Benchmark for CB4Cl6O (R3m)

### Lattice constant c
| source | value | notes |
|---|---|---|
| r2SCAN+D3(BJ) | 7.462 Å | calculated |
| r2SCAN+rVV10 | 7.395 Å | calculated |
| HSE06+D3 | 7.609 Å | calculated |
| experiment | 7.586 Å | 292 K, diffraction |

### Volume
| source | value | notes |
|---|---|---|
| r2SCAN+D4 | 21.49 Å³/atom | calculated |
| PET-OMAD-S+D3(BJ) (machine-learned potential) | 20.6 Å³/atom | calculated |
| r2SCAN+D3(BJ)-ATM | 21.51 Å³/atom | calculated |
| SevenNet-0+D3(BJ) (machine-learned potential) | 21.4 Å³/atom | calculated |
| HSE06+D3 | 23.04 Å³/atom | calculated |
| r2SCAN+rVV10 | 20.66 Å³/atom | calculated |
| r2SCAN+D3(BJ) | 21.32 Å³/atom | calculated |
| optB88-vdW | 20.49 Å³/atom | calculated |
| vdW-DF2 | 21.77 Å³/atom | calculated |
| PET-OMat-S+D3(BJ) (machine-learned potential) | 21.93 Å³/atom | calculated |
| HSE06+D3(BJ) | 21.65 Å³/atom | calculated |
| PET-MAD-S 1.6+D3(BJ) (machine-learned potential) | 21.33 Å³/atom | calculated |
| LDA | 19.25 Å³/atom | calculated |
| rVV10 | 20.8 Å³/atom | calculated |
| experiment | 22.69 Å³/atom | 292 K, diffraction |

### Lattice constant a
| source | value | notes |
|---|---|---|
| r2SCAN+rVV10 | 10.78 Å | calculated |
| r2SCAN+D3(BJ) | 10.9 Å | calculated |
| HSE06+D3 | 11.22 Å | calculated |
| experiment | 11.15 Å | 292 K, diffraction |